First-principles data

Q: What does PET-OMat-S (machine-learned potential) give for Rb4BeP2 (space group R-3m, no. 166)?
A: The single-crystal elastic constant C44 is 4.84 GPa, the VRH Poisson's ratio is 0.289, the longitudinal wave speed c_L in a polycrystal is 3.050 km/s, the transverse sound velocity v_t of the polycrystalline aggregate is 1.663 km/s and the Debye characteristic temperature from elastic data is 165.7 K.

Task: estimate the DFT-PBEsol result for TiCu (space group Pmma).
Answer: formation enthalpy -0.09 eV atom⁻¹
Experimentally, TiCu (P4/nmm) has a formation enthalpy of -22.25 kJ/mol, or -0.1153 eV/atom (calorimetry).

Task: estimate the DFT-r2SCAN result for RuRhPt4Al6 (space group I4/mmm, no. 139).
Answer: mean atomic volume 14.0 Å3/atom

Q: What does PET-OMat-S (machine-learned potential) give for Hg2GeSiAs4 (space group I-4) (+2% uniaxial strain along [001])?
A: The mean atomic volume is 26.0 Å3/atom.

Q: What does DFT-r2SCAN give for In3GaP2Sb2 (space group C2/m, no. 12) (on the lattice of In3GaAs2Sb2)?
A: The mean density of states in a window of roughly ±0.2 eV centred on E_F is 0.453 states/eV per atom.

Task: estimate the DFT-PBEsol result for ZrNbAl4 (space group F-43m, no. 216).
Answer: VRH Poisson's ratio 0.209, longitudinal wave speed c_L in a polycrystal 7.286 km/s, transverse sound velocity v_t of the polycrystalline aggregate 4.417 km/s and Debye characteristic temperature from elastic data 571.7 K

Q: What does DFT-r2SCAN give for Sr2NiSi3 (space group Pmm2)?
A: The EPC constant λ is 0.263 and the electron MFP at room temperature is 8.467 nm.

Q: What does PET-OMAD-S (machine-learned potential) give for ZrVCSi (space group P-3m1, no. 164)?
A: The formation enthalpy is -0.67 eV atom⁻¹.

Q: What does MACE-MPA-0 (machine-learned potential) give for SrRuCoAs2 (space group I-4m2, no. 119)?
A: The formation enthalpy is -0.63 eV atom⁻¹.

Q: What does DFT-r2SCAN give for ZrTa2Pd3Zn6 (space group Imm2)?
A: The lowest optical phonon frequency at Γ (imaginary shown as negative) is 35.98 cm^-1.

Q: What does SevenNet-l3i5 (machine-learned potential) give for Sn3SbO4F3 (space group R3, no. 146)?
A: The bulk modulus is 12 GPa.

Q: What does PBE0 give for ordered Mg0.5Zn0.5S (space group Pmc2_1, no. 26)?
A: The calculated direct gap E_g,dir is 4.584 eV.

Task: estimate the optB88-vdW result for double perovskite Ba2YSbO6 (space group Fm-3m).
Answer: mean atomic volume 15.2 Å3/atom

Task: estimate the SOGGA result for Pb2Ge3SeTe4 (space group Imm2) (remark: doubtful: it relaxed to a cell whose proportions differ from the given one's by over 8%).
Answer: mean atomic volume 27.4 Å3/atom

Task: estimate the DFT-r2SCAN result for B2NP (space group Pmc21).
Answer: hole eff. mass (directional harmonic avg.) 0.304 m_e

Task: estimate the DFT-PBEsol result for Ca4AsP11 (space group P1) (+1% biaxial strain in the (100) plane) (remark: doubtful).
Answer: ε_∞ (isotropic average) 12.19 and n_∞ (orientational average) 3.491

Q: What does PET-OMAD-S (machine-learned potential) give for gamma-Mg2GeO4 (+3.6% uniaxial strain along [001])?
A: The average κ_L at room temperature is 23.86 W/mK, the lattice thermal conductivity perpendicular to the c axis at room temperature is 25.14 W/mK, the κ_L,c(300 K) is 21.32 W/mK and the average κ_L at room temperature (isotopically pure) is 24.69 W/mK.

Q: What does r2SCAN+D3(BJ) give for Na2PtI6 (space group R-3) (+1.5% uniaxial strain along [11-20])?
A: The mean atomic volume is 35.1 Å3/atom.

Q: What does DFT-r2SCAN give for ordered In0.5Ga0.5Sb (space group P-4m2, no. 115)?
A: The mean atomic volume is 31.9 Å3/atom.

Task: estimate the Tersoff (force field) result for ZnO (space group P6_3mc, no. 186) (-1% biaxial strain in the (11-20) plane) (remark: without LO-TO splitting).
Answer: highest Γ-point phonon frequency 699 cm^-1

Task: estimate the DFT (LDA) result for Ba2CuAu (space group P6_3/mmc, no. 194).
Answer: formation enthalpy -0.36 eV atom⁻¹

Task: estimate the SevenNet-l3i5 (machine-learned potential) result for antifluorite Rb2O.
Answer: mean atomic volume 27.0 Å3/atom
Experimentally, it has a volume of 25.52 Å³/atom (diffraction).

Q: What does PET-OMAD-S (machine-learned potential) give for CaAl2Te4 (space group I422, no. 97)?
A: The G_Hill is 15.75 GPa, the Hill-averaged Young's modulus is 39.95 GPa, the single-crystal elastic constant C11 is 36.51 GPa, the single-crystal elastic constant C12 is 25.01 GPa, the single-crystal elastic constant C13 is 15.51 GPa and the single-crystal elastic constant C33 is 80.95 GPa.

Q: What does DFT-PBEsol give for Mg2Au2Al (space group C2/m)?
A: The mean density of states in a window of roughly ±0.4 eV centred on E_F is 0.295 states/eV per atom.

Task: estimate the BLYP result for AgGa3As2Te2 (space group P-4m2, no. 115).
Answer: G_Hill 20.86 GPa, Hill-averaged Young's modulus 53.20 GPa, single-crystal elastic constant C11 69.11 GPa, single-crystal elastic constant C12 19.01 GPa, single-crystal elastic constant C13 28.70 GPa and single-crystal elastic constant C33 64.06 GPa

Task: estimate the mBEEF result for MgLa2SiO6 (space group I4/m, no. 87) (-1.2% biaxial strain in the (001) plane).
Answer: mean atomic volume 10.9 Å3/atom

Q: What does PBEsol+SOC give for Ni2CoGa (space group F-43m, no. 216)?
A: The calculated energy band gap is 0.00 eV.

Q: What does vdW-DF-cx give for CrP4 (space group Immm)?
A: The calculated energy band gap is 0.00 eV.

Task: estimate the DFT-PBEsol result for Cs2MoF5 (space group P4/mmm) (+1.5% biaxial strain in the (001) plane, other dimensions held) (remark: not the ground state).
Answer: lowest optical phonon frequency at Γ (imaginary shown as negative) 36.08 cm^-1

Task: estimate the SOGGA result for MgZn2S2Se (space group I-4m2).
Answer: single-crystal elastic constant C13 57.86 GPa, single-crystal elastic constant C33 89.04 GPa, single-crystal elastic constant C44 34.84 GPa, VRH Poisson's ratio 0.335, longitudinal wave speed c_L in a polycrystal 5.117 km/s and transverse sound velocity v_t of the polycrystalline aggregate 2.547 km/s

Task: estimate the DFT-HSE06 result for Sc2GaAlN4 (space group P4/mmm, no. 123) (+2.4% biaxial strain in the (001) plane).
Answer: calculated energy band gap 1.56 eV

Task: estimate the DFT-PBEsol result for SrCd2O3 (space group P-3m1, no. 164).
Answer: formation enthalpy -1.64 eV atom⁻¹